Computed values

formula; symmetry; case; lab value; theory; remark; result
TiNi2Si2; I4/mmm; at 10 GPa; -; DFT-r2SCAN; -; near-Fermi-level density of states (DOS, window half-width ≈ 0.2 eV) 0.692 states/eV per atom
Mo4W3Nb2; P-3m1, No. 164; (0001)-plane biaxial strain: +0.5%; -; DFT-HSE06; -; "near-Fermi-level density of states (DOS, window half-width ≈ 0.2 eV) 0.317 states/eV per atom; strain energy per atom 1.015 meV/atom; average of the two in-plane principal stresses (tension taken as positive) 2.137 GPa"
WTa2N3; Amm2, No. 38; -; -; DFT-PBEsol; -; "near-Fermi-level density of states (DOS, window half-width ≈ 0.2 eV) 0.349 states/eV per atom; G_VRH 216.9 GPa; polycrystalline Young's modulus (Hill) 546.0 GPa; direction-averaged Drude plasma frequency 4.278 eV; direction-averaged resistivity scaling figure of merit (ρ_0λ) 13.02 10⁻¹⁶ Ω m²; Poisson's ratio from the Hill-averaged bulk and shear moduli 0.258"
BaIn2Ga2; I4/mmm; +1.2% biaxial strain in the (110) plane; -; r2SCAN+D3(BJ); -; near-Fermi-level density of states (DOS, window half-width ≈ 0.2 eV) 0.228 states/eV per atom
RhAl2; Pmmm, No. 47; -; -; DFT (LDA); -; near-Fermi-level density of states (DOS, window half-width ≈ 0.2 eV) 0.294 states/eV per atom
hexagonal WC; -; uniaxial strain ∥ [0001]: +2.4%, transverse dimensions constant; -; DFT-PBEsol; -; "near-Fermi-level density of states (DOS, window half-width ≈ 0.2 eV) 0.136 states/eV per atom; strain energy per atom 17.23 meV/atom; applied uniaxial stress (σ > 0 for tension) 21.92 GPa"
Mo3HfC2N2; P-3m1, No. 164; at the lattice parameters of NbMo3C2N2; -; DFT-PBEsol; -; near-Fermi-level density of states (DOS, window half-width ≈ 0.2 eV) 0.232 states/eV per atom
Nb3Cu; Cmmm; on the lattice of Nb3Pd; -; rev-vdW-DF2; -; "near-Fermi-level density of states (DOS, window half-width ≈ 0.2 eV) 0.865 states/eV per atom; mean Fermi speed 4.115 10⁵ m/s"
HfZrWC2; R3m; -; -; DFT (LDA); -; near-Fermi-level density of states (DOS, window half-width ≈ 0.2 eV) 0.348 states/eV per atom
Ni3PdSi4; Amm2, No. 38; (100)-plane biaxial strain: -2%; -; DFT-PBEsol; -; "near-Fermi-level density of states (DOS, window half-width ≈ 0.2 eV) 0.269 states/eV per atom; strain energy per atom 7.204 meV/atom; average of the two in-plane principal stresses (tension taken as positive) -4.710 GPa"
VNb2Hf2N5; P3m1, No. 156; -; -; DFT-PBEsol; -; "near-Fermi-level density of states (DOS, window half-width ≈ 0.2 eV) 0.354 states/eV per atom; G_VRH 192.7 GPa; polycrystalline Young's modulus (Hill) 475.5 GPa; C11 540.6 GPa; C12 180.5 GPa; C13 121.1 GPa"
VO; P4/nmm; -; -; DFT-r2SCAN; -; "near-Fermi-level density of states (DOS, window half-width ≈ 0.2 eV) 0.629 states/eV per atom; mean Fermi speed 4.060 10⁵ m/s"
MoSi; Pm-3m, No. 221; -; -; DFT-r2SCAN; -; "near-Fermi-level density of states (DOS, window half-width ≈ 0.2 eV) 1.082 states/eV per atom; mean Fermi speed 4.767 10⁵ m/s"
gamma′-AlNi3; -; (110)-plane biaxial strain: +3.6%; unstrained AlNi3 (cubic Cu3Au type (L1_2), Pm-3m): ordered moment = 0.075 μB (for Ni, magnetisation); DFT-HSE06; -; "near-Fermi-level density of states (DOS, window half-width ≈ 0.2 eV) 0.248 states/eV per atom; spin polarization P close to the Fermi level 17.74 %; highest spin magnetic moment among all atomic sites 0.580 μB; strain energy per atom 30.57 meV/atom; average of the two in-plane principal stresses (tension taken as positive) 11.35 GPa"
V2S3Te; P3m1, No. 156; at the lattice parameters of Ge2S3Te; -; r2SCAN+rVV10; -; "near-Fermi-level density of states (DOS, window half-width ≈ 0.2 eV) 0.552 states/eV per atom; spin polarization P close to the Fermi level 85.06 %; highest spin magnetic moment among all atomic sites 1.402 μB"
Cu4AuEr; F-43m, No. 216; under biaxial strain of +2.4% in the (001) plane, other dimensions fixed; -; DFT-HSE06; doubtful: the run may have ended in a false, metastable or unconverged electronic or spin state; "near-Fermi-level density of states (DOS, window half-width ≈ 0.2 eV) 0.960 states/eV per atom; spin polarization P close to the Fermi level -50.87 %; highest spin magnetic moment among all atomic sites 2.529 μB"
Rh5W3; Amm2, No. 38; under 6 GPa; -; DFT-PBEsol; -; near-Fermi-level density of states (DOS, window half-width ≈ 0.2 eV) 0.768 states/eV per atom
In2Ir; C2/m, No. 12; -; -; DFT-HSE06; -; near-Fermi-level density of states (DOS, window half-width ≈ 0.2 eV) 0.316 states/eV per atom
Si4GeSn3; Cm, No. 8; uniaxial strain ∥ [100]: -3%, transverse dimensions constant; -; PBEsol+SOC; -; near-Fermi-level density of states (DOS, window half-width ≈ 0.2 eV) 0.052 states/eV per atom
La2MgCa; Pmm2, No. 25; -; -; r2SCAN+SOC; -; "near-Fermi-level density of states (DOS, window half-width ≈ 0.2 eV) 1.187 states/eV per atom; mean Fermi speed 2.994 10⁵ m/s"
HgAg2SiSe3Te; Cm, No. 8; (001)-plane biaxial strain: +1.5%; -; vdW-DF3-opt2; -; near-Fermi-level density of states (DOS, window half-width ≈ 0.2 eV) 0.077 states/eV per atom
Sr2Rh; Fm-3m; -; -; r2SCAN+SOC; -; near-Fermi-level density of states (DOS, window half-width ≈ 0.2 eV) 0.948 states/eV per atom
Ba2Zn2SiGa; P-6m2, No. 187; -; -; HSEsol; -; near-Fermi-level density of states (DOS, window half-width ≈ 0.2 eV) 0.484 states/eV per atom
full-Heusler InCo2Fe; -; -; -; PBEsol+SOC; -; "near-Fermi-level density of states (DOS, window half-width ≈ 0.2 eV) 0.403 states/eV per atom; highest spin magnetic moment among all atomic sites 2.814 μB; largest absolute orbital contribution to an atom's magnetic moment 0.062 μB"